Simulation summary

Hg3S2Se (I-4m2)
functional: PET-OMat-S (machine-learned potential)
average volume per atom: 28 Å³/atom

La₂MnAlO₆ (P4/mmm, #123)
functional: SCAN
remark: doubtful
spin polarization near EF: 65.23 %

Ag₃Cu₃Sn₂ (Pm, #6)
functional: LDA (VWN)
electronic density of states near the Fermi level (within about 0.2 eV): 0.255 states/eV per atom

CsRbMg₂F₆ (P-6m2, #187)
functional: DFT (PBE)
effective mass of electrons: 0.50 m₀

GeSnO₃ (Pm-3m, #221), on the lattice of GeTiO3
functional: DFT (PBE)
νH: 0.319
longitudinal sound velocity vl (polycrystalline): 7.543 km s⁻¹
transverse acoustic velocity vT in polycrystalline form: 3.891 km s⁻¹
ΘD (elastic): 570.5 K

Pd2ZnBi (Fm-3m), on the lattice of Pd2AgBi
functional: PET-OMAD-S (machine-learned potential)
lowest zone-center optical phonon frequency (negative if imaginary): 70.90 cm^-1

In₅AlP₄As₂ (Cm, #8), +1% biaxial strain in the (001) plane
functional: DFT (PBEsol)
effective mass of electrons: 0.04 m₀

cubic zinc monosulfide, +1% uniaxial strain along [110]
functional: PBE+D3(BJ)
average volume per atom: 20 Å³/atom
experiment: unstrained ZnS (F-43m): volume = 19.84 Å³/atom (diffraction)

rhombohedral LaAlO3 (R-3c)
functional: DFT (PBE)
remark: doubtful
lowest zone-center optical phonon frequency (negative if imaginary): 25.12 cm^-1

Pb₂ZrTiO₆ (lead zirconate titanate 50/50) (Pmm2, #25)
functional: SevenNet-l3i5 (machine-learned potential)
average volume per atom: 14 Å³/atom

Sc4GaN5 (Immm), on the lattice of Sc4InN5
functional: DFT (PBEsol)
mh* (harmonic average over directions): 0.401 m₀
isotropic shear modulus μ (Hill approximation): 118.2 GPa
E_Hill: 287.4 GPa
νH: 0.216
longitudinal sound velocity vl (polycrystalline): 8.381 km s⁻¹

YHf₂Zr (P-6m2, #187), at 0.5 GPa
functional: vdW-DF-C09
electronic density of states near the Fermi level (within about 0.2 eV): 0.905 states/eV per atom
average electron speed at the Fermi level: 2.704 10⁵ m/s

InAlO₃ (R3m, #160)
functional: DFT (PBE)
formation energy from the elements: -1.8 eV/atom

GeHfO₄ (P312, #149)
functional: PBE0
theoretical Eg (direct): 6.862 eV

rock-salt zirconium(III) nitride
functional: DFT (PBE)
ρ: 7.255 g/cc
avg. NN distance rNN: 2.292 Å
lattice constant a: 4.584 Å
⟨d⟩ from the Zr site to its 6 NNs: 2.292 Å
experiment: density = 7.349 g/cm³ (NaCl type, X-ray density), a = 4.56 Å (cubic, 298 K)

CdMnSe2 (Cm), +1.6% biaxial strain in the (010) plane, other dimensions held
functional: DFT (PBEsol)
avg. NN distance rNN: 2.547 Å
minimum first-shell distance around Se: 2.516 Å
longest center-to-vertex distance in the Se coordination polyhedron: 2.666 Å